Simulation summary

Ba3CaAg4Se2Te2F4 (space group I4mm, No. 107) | r²SCAN | formation energy from the elements: -2.20 eV atom⁻¹
VTaFe4 (space group F-43m, No. 216) | SCAN (remark: doubtful: the cells may be in different spin or electronic states, so their differences needn't come from the stated change) | average DOS within approximately ±0.2 eV of the Fermi level: 0.811 states/eV per atom | DOS spin polarization near E_F: 38.27 % | maximum atom-resolved spin moment: 2.237 μB
CeSF (space group P4/nmm), +1.5% biaxial strain in the (001) plane, other dimensions held | PBEsol | magnetic moment: 0.31 Bohr magnetons per atom
Ta5CoRu5Pt (space group Imm2), +6.75% shear strain between [010] and [001] | HSE06 | calculated E_g: 0.00 eV
C6Cl4O2 (space group P21/c) | HSE06+D3 | unit cell dimension a: 8.687 Å | unit-cell parameter b: 5.850 Å | unit cell dimension c: 8.712 Å | ρ: 1.917 g/cm³ | mean nearest-neighbour (NN) spacing: 1.413 Å | ∠(a, c) of the conventional cell: 105.9 ° [measured: a = 8.575, b = 5.69, c = 8.7 Å (single crystal, 100 K, single-crystal X-ray diffraction, on the paper's own axes)]
MnCo3Al2 (space group P-3m1, No. 164) | PET-OMat-S (machine-learned potential) | lowest optical-branch frequency at the BZ center (negative for an imaginary mode): 116.3 cm^-1
Ta4V5 (space group I4/mmm, No. 139) | PET-OMat-S (machine-learned potential) | formation energy from the elements: 0.04 eV atom⁻¹
Sc2InTe (space group R-3m, No. 166) | HSE06 | average DOS within approximately ±0.2 eV of the Fermi level: 0.384 states/eV per atom | mean carrier speed at the Fermi energy: 5.381 10⁵ m/s | G_VRH: 29.49 GPa | VRH-averaged elastic modulus E: 76.86 GPa | elastic stiffness coefficient c11: 96.97 GPa | elastic stiffness coefficient c12: 33.06 GPa
Ca3SiO (space group Imma, No. 74) | LDA (remark: doubtful: it includes the strain energy of another functional's geometry) | formation energy from the elements: -1.75 eV atom⁻¹
Rb2FeF5 (space group P4/mmm, No. 123), -3% uniaxial strain parallel to [001] | HSE06 (remark: doubtful: two programs disagree under PBEsol) | calculated E_g: 4.89 eV
H-phase Ti2AlC, +2% uniaxial strain parallel to [0001] | HSE06 | calculated E_g: 0.00 eV [measured: unstrained Ti2AlC (MAX phase, P63/mmc): band gap = 0 eV (a metal, no gap)]
Pt9LiAg2 (space group P-3m1), -1.6% biaxial strain in the (0001) plane | SevenNet-0 (machine-learned potential) | ΔE vs. the undeformed cell: 6.636 meV atom⁻¹ | direction-averaged in-plane stress σ_ip (positive for tension): -4.470 GPa